Simulation summary

- PdSeS (space group Pca2₁, orthorhombic), P-on-S substitution (P(S)), doped with 12.5% phosphorus: rev-vdW-DF2 lattice constant a 6.910 Å, lattice constant b 5.829 Å, lattice constant c 5.770 Å, mean distance from the doped site to its 3 nearest neighbours 2.354 Å
- lutetium oxide iodide (space group P4/nmm, tetragonal): PBE+D3(BJ) lattice constant a 3.855 Å, lattice constant c 9.076 Å [measured: a = 3.85 Å]
- InGa₂PAs₂ (space group I4̄m2, tetragonal): PBEsol lattice constant a 4.039 Å, lattice constant c 17.28 Å, density 5.126 g/cm³, mean distance to the nearest neighbour 2.451 Å, shortest distance between two atoms 2.403 Å
- gadolinium oxyselenide (space group P3̄m1, trigonal): PBE lattice constant a 3.907 Å, lattice constant c 6.913 Å, density 7.733 g/cm³, mean distance to the nearest neighbour 2.460 Å, mean distance from Se to its 6 nearest neighbours 3.017 Å [measured: a = 3.891, c = 6.883 Å (single crystal, single-crystal diffraction)]
- YLa₅O₉ (space group Cm, monoclinic): PBEsol lattice constant a 20.07 Å, lattice constant b 3.872 Å, lattice constant c 5.993 Å
- Zn₃Hg₃Se₅Te (space group P3m1, trigonal), Bi-on-Se substitution (Bi(Se)) (site 5 of 5), doped with 20% bismuth: r2SCAN lattice constant a 4.189 Å, lattice constant c 21.98 Å, mean distance from the doped site to its 4 nearest neighbours 2.885 Å, change in volume per atom 3.121 %
- Cu₇InO₄ (space group C2/m, monoclinic): r2SCAN lattice constant a 6.352 Å, lattice constant b 5.981 Å, lattice constant c 9.123 Å
- Pt₃Co₂Fe (space group C2/m, monoclinic): PBE lattice constant a 8.409 Å, lattice constant b 3.820 Å, lattice constant c 5.355 Å, density 15.35 g/cm³, mean distance to the nearest neighbour 2.660 Å, β of the conventional cell 107.3 °
- AlGaN₂ (space group P3m1, trigonal), Mn-on-Al substitution (Mn(Al)) (site 2 of 2), +2% equibiaxial strain parallel to (0001), Mn doping level 25%: PBE lattice constant a 3.237 Å, lattice constant c 10.26 Å, mean distance from the doped site to its 4 nearest neighbours 1.982 Å, change in volume per atom 0.865 %
- BaSrTi2O6 (space group I4mm), F substituting for O (6-fold site), 1 in 24: PBEsol lattice constant a 5.565 Å, lattice constant c 7.929 Å, mean distance from the doped site to its nearest neighbour 2.137 Å, change in volume per atom -0.042 %
- ilmenite NiTiO3 (space group R-3), Cr substituting for Ni, 1 in 8: PBEsol (remark: not the ground state) lattice constant a 4.999 Å, lattice constant c 13.59 Å, mean distance from the doped site to its 6 nearest neighbours 1.983 Å, change in volume per atom 0.148 %
- In3P2As (space group I-4m2), Te substituting for As, 1 in 5: PBEsol lattice constant a 4.237 Å, lattice constant c 18.04 Å, mean distance from the doped site to its 4 nearest neighbours 2.860 Å, change in volume per atom 2.593 %
- GaIn₂Sb₃ (space group P3m1, trigonal), Zn-on-In substitution (Zn(In)) (site 1 of 2), 1-in-8 replacement: PBEsol lattice constant a 4.475 Å, lattice constant c 11.03 Å, mean distance from the doped site to its 4 nearest neighbours 2.611 Å, change in volume per atom -2.325 %
- Al₂Ga₂P₃As (space group Pm, monoclinic), Pb-on-Ga substitution (Pb(Ga)) (next to 2 As and 2 P), biaxial strain: +3.6%, strain plane: (100) ({0001} in the hexagonal basis), Pb doping level: 12.5%: PBEsol lattice constant a 6.713 Å, lattice constant b 4.038 Å, lattice constant c 6.986 Å, mean distance from the doped site to its 4 nearest neighbours 2.707 Å, change in volume per atom 0.806 %
- SnMoSi (space group P3₂12, trigonal): PBEsol lattice constant a 4.904 Å, lattice constant c 7.006 Å
- Mg₃H₄O₅ (space group P3̄m1, trigonal), Li-on-Mg substitution (Li(Mg)) (site 1 of 2), 1-in-12 replacement: r2SCAN+D3(BJ) lattice constant a 3.056 Å, lattice constant c 11.80 Å, change in volume per atom -0.604 %
- GaAl5AsP5 (space group Pmm2): PBE lattice constant a 3.922 Å, lattice constant b 11.77 Å, lattice constant c 5.534 Å
- MoSeTe (space group P6̄m2, hexagonal), W-on-Mo substitution (W(Mo)) (next to 6 Te), 1-in-8 replacement: PBE+D3(BJ) lattice constant a 3.380 Å, lattice constant c 13.18 Å, mean distance from the doped site to its 6 nearest neighbours 2.700 Å, change in volume per atom 0.068 %
- Al₃In₂Sb₅ (space group R3m, rhombohedral), Si-on-In substitution (Si(In)) (site 1 of 2), doped with 12.5% silicon: PBEsol lattice constant a 4.448 Å, lattice constant c 54.35 Å, mean distance from the doped site to its 4 nearest neighbours 2.631 Å, change in volume per atom -0.643 %
- W2V2S7Te (space group P3m1), P substituting for S (site 7 of 7), 14.3% P: PBE+D3(BJ) lattice constant a 3.199 Å, lattice constant c 23.75 Å, mean distance from the doped site to its 3 nearest neighbours 2.427 Å, change in volume per atom -0.668 %
- tetragonal diplatinum silicide, Cu-on-Pt substitution (Cu(Pt)), 1-in-16 replacement: PBEsol lattice constant a 3.900 Å, lattice constant c 5.986 Å, mean distance from the doped site to its 10 nearest neighbours 2.666 Å, change in volume per atom -0.465 %
- PtAgMg (space group Imma): LDA lattice constant a 5.467 Å, lattice constant b 5.151 Å, lattice constant c 7.372 Å, density 10.47 g/cm³, mean distance to the nearest neighbour 2.744 Å, mean distance from Mg to its 16 nearest neighbours 3.129 Å
- SnGe₇ (space group I4̄2m, tetragonal), Al-on-Sn substitution (Al(Sn)), 1-in-4 replacement: PBE lattice constant a 5.847 Å, lattice constant c 11.73 Å, mean distance from the doped site to its 4 nearest neighbours 2.510 Å, change in volume per atom -1.210 %
- Al₄NiPtIrRu (space group Pmmm, orthorhombic): PBEsol lattice constant a 3.020 Å, lattice constant b 5.811 Å, lattice constant c 5.959 Å
- Si₇Ge₄Sn₃ (space group Cm, monoclinic): PBE lattice constant a 17.90 Å, lattice constant b 4.093 Å, lattice constant c 10.04 Å, density 4.115 g/cm³, mean distance to the nearest neighbour 2.449 Å, β of the conventional cell 112.3 °
- Cd6SSe5 (space group P3m1): PBE lattice constant a 4.356 Å, lattice constant c 21.33 Å
- Ti₃HfO₈ (space group Cm, monoclinic): PBEsol lattice constant a 12.43 Å, lattice constant b 3.798 Å, lattice constant c 6.633 Å, β of the conventional cell 107.1 °
- NbSeTe (space group P3̄m1, trigonal), Sb-on-Se substitution (Sb(Se)), 1-in-8 replacement: PBE+D3(BJ) lattice constant a 3.560 Å, lattice constant c 12.88 Å, mean distance from the doped site to its 3 nearest neighbours 2.783 Å, change in volume per atom 0.756 %
- SnZr₂SrBa₂O₉ (space group Cmmm, orthorhombic), Cl-on-O substitution (Cl(O)) (site 2 of 4), 1-in-18 replacement: PBE lattice constant a 6.188 Å, lattice constant b 18.49 Å, lattice constant c 4.182 Å, mean distance from the doped site to its 2 nearest neighbours 2.638 Å, change in volume per atom 8.168 %
- Ga₃InSe₄ (space group P3m1, trigonal): PBE+D3(BJ) lattice constant a 3.832 Å, lattice constant c 16.07 Å
- ZrHf₃N₄Cl₄ (space group Cm, monoclinic): PBE+D3(BJ) lattice constant a 18.48 Å, lattice constant b 3.573 Å, lattice constant c 6.189 Å, density 6.741 g/cm³, mean distance to the nearest neighbour 2.317 Å, β of the conventional cell 96.40 °
- Ge₂Sb₄SeTe₇ (space group P1, triclinic): r2SCAN+rVV10 lattice constant a 4.215 Å, lattice constant b 7.285 Å, lattice constant c 14.14 Å